crystal & symmetry & system & functional & remark & result & experiment \\
\hline
IrO2 & P42/mnm & - & r2SCAN, from the optical spectrum & - & plasma frequency ω_p of the free electrons 3.92 eV & - \\
O6 Ra1 Ta2 & P-31m, #162 & - & r2SCAN & - & net magnetic moment μ 0.00 Bohr magnetons per atom & - \\
Ba1 Cl1 I1 & Pnma, #62 & - & r2SCAN+D3 & - & net magnetic moment μ 0.00 Bohr magnetons per atom & - \\
Bi1 Nb2 O8 Tb1 & C2, #5 & - & r2SCAN & - & E_f -2.88 eV per atom & - \\
CH3Cl & Cmc21 & - & r2SCAN+rVV10 & - & crystal density 1.50 g cm⁻³; energy above the convex hull of competing phases 65 meV per atom; energy of cohesion 3.52 eV per atom & - \\
Au1 Ca1 Li1 Sn1 & F-43m, #216 & - & PBEsol & - & logarithmically averaged phonon energy ħω_log 9.7 meV; electron–phonon coupling constant times mean square phonon energy 28 meV² & - \\
O8 Pt3 Zn2 & P-1, #2 & - & r2SCAN & - & net magnetic moment μ 0.00 Bohr magnetons per atom & - \\
Hg1 K2 Sr2 & I4/mmm, #139 & - & r2SCAN & - & crystal density 2.99 g cm⁻³; energy of cohesion 1.35 eV per atom; Fermi-level density of states 0.723 per eV per atom & - \\
Ag1 Bi1 Se2 & Fdd2, #43 & - & r2SCAN+D4 & - & crystal density 7.89 g cm⁻³; energy above the convex hull of competing phases 40 meV per atom & Ag1 Bi1 Se2 (P-3m1): density = 7.95 g/cm³ (300 K, X-ray density) \\
Al3 Mn2 Th1 & P6/mmm, #191 & double counting: fixed, kelvin: 600 & PBEsol+DMFT at 600 K with a fixed double counting, paramagnetic & - & DMFT gap in the paramagnetic phase 0.0 eV; maximum persistent local moment μ_loc (one Cartesian component, paramagnetic DMFT) 2.7 μ_B; largest equal-time local moment along one axis in DMFT 3.10 μ_B & - \\
Hg1 In2 Lu1 & P4/mmm, #123 & - & phonons alone in r2SCAN, at 300 K & - & r2SCAN electron mean free path at room temperature 12.7 nm & - \\
Ho1 Ru2 Si2 & I4/mmm, #139 & - & r2SCAN & 4f levels left out & computed bandgap energy 0.00 eV & - \\
ScTc3C & Pm-3m & wavelength: 633, thickness: 10 & PBEsol, from the optical spectrum & - & plasma frequency ω_p of the free electrons 5.01 eV & - \\
Cd1 Cl3 Cu1 & R-3c, #167 & - & r2SCAN+rVV10 & - & volume 22.1 Å^3/atom & - \\
HfZrAu & I4mm & - & r2SCAN & - & computed bandgap energy 0.00 eV & - \\
LiTlIn & P4mm & - & r2SCAN & - & E_f -0.19 eV per atom & - \\
InTaSe2 & P-6m2 & - & r2SCAN & - & crystal density 8.15 g cm⁻³; energy above the convex hull of competing phases 32 meV per atom; energy of cohesion 4.57 eV per atom; Fermi-level density of states 0.49 per eV per atom & - \\
Cd1 Lu2 Se4 & Fd-3m, #227 & - & r2SCAN+rVV10 & - & electron effective mass m* 0.21 m₀ & - \\
Cs2WO4 & R3m & - & r2SCAN & - & high-frequency dielectric constant 2.22; min ω_opt(Γ) -35 cm⁻¹; maximum phonon frequency ω_max at Γ (with NAC) 941 cm⁻¹ & - \\
Mg2Si & Fm-3m & - & r2SCAN & - & net magnetic moment μ 0.00 Bohr magnetons per atom & - \\
AlGeS3 & P-31m & - & r2SCAN+D4 & - & crystal density 3.19 g cm⁻³; energy above the convex hull of competing phases 58 meV per atom & - \\
Cs1 Cu4 Se3 & P4/mmm, #123 & - & r2SCAN+rVV10 & - & crystal density 6.30 g cm⁻³; energy above the convex hull of competing phases 20 meV per atom; energy of cohesion 3.64 eV per atom; Fermi-level density of states 0.42 per eV per atom & - \\
Cs2 F6 Lu1 Rb1 & P21/c, #14 & - & r2SCAN & without LO-TO splitting & highest Γ-point phonon frequency 483 cm⁻¹ & - \\
O5 Ta1 V1 & Cc, #9 & - & r2SCAN & - & volume 14.3 Å^3/atom & O5 Ta1 V1 (Pnma): volume = 16.19 Å³/atom (diffraction) \\
ordered Hf0.25Zr0.75Os & I4/mmm, #139 & - & phonons alone in PBEsol, at 300 K & - & electron mean free path λ (300 K) 56.0 nm & - \\
Li3Pt2 & R-3m & - & r2SCAN & - & crystal density 9.45 g cm⁻³; energy above the convex hull of competing phases 98 meV per atom; energy of cohesion 3.71 eV per atom; Fermi-level density of states 0.31 per eV per atom & - \\
Cl5 Cs2 Li1 Tl2 & I-4m2, #119 & - & HSE06 & - & computed bandgap energy 3.86 eV & - \\
Nb1 O6 Sb1 Ti1 & P-1, #2 & - & r2SCAN with independent particles and HSE06's gap, at 589 nm & - & Δn at 589 nm (for hν < direct E_g) 0.125; n at 589 nm (for ħω < direct E_g) 2.45 & - \\
scheelite-type LuAsO4 & - & - & derived from HSE06 and from the Bethe-Salpeter equation (on r2SCAN's bands) & - & lowest singlet exciton energy (minimum HSE06 direct gap minus exciton binding energy) 5.44 eV & - \\
GeSiO3 & R-3 & - & r2SCAN & - & average effective mass of holes with the r²SCAN functional 0.61 m₀; electron effective mass for density of states calculations 3.85 m₀; electron effective mass in the lightest direction 0.88 m₀; heaviest principal electron mass 2.35 m₀; vertical energy gap from the conduction band edge to the next band up 1.24 eV; hole DOS mass 0.59 m₀ & - \\
B1 Nb2 Sn1 & P63/mmc, #194 & - & PET-OMAD, quasi-harmonic to first order (on a structure that the potential relaxed and DFT didn't) & - & MLIP-predicted CLTE at room temperature, averaged over the three axes 7.0 ×10⁻⁶ K⁻¹; average coefficient of linear thermal expansion between 300 and 1000 K from a machine-learned interatomic potential 7.7 ×10⁻⁶ K⁻¹; Grüneisen parameter γ at room temperature (MLIP) 1.39; linear thermal expansion coefficient along the a axis at room temperature from a machine-learning potential 7.3 ×10⁻⁶ K⁻¹; linear thermal expansion coefficient along the b axis at room temperature from a machine-learned potential 7.3 ×10⁻⁶ K⁻¹; axial thermal expansivity (1/c)(dc/dT) at room temperature from an ML potential 6.4 ×10⁻⁶ K⁻¹ & - \\
P2 Pt1 Zn3 & P-4m2, #115 & - & r2SCAN & - & volume 15.9 Å^3/atom & - \\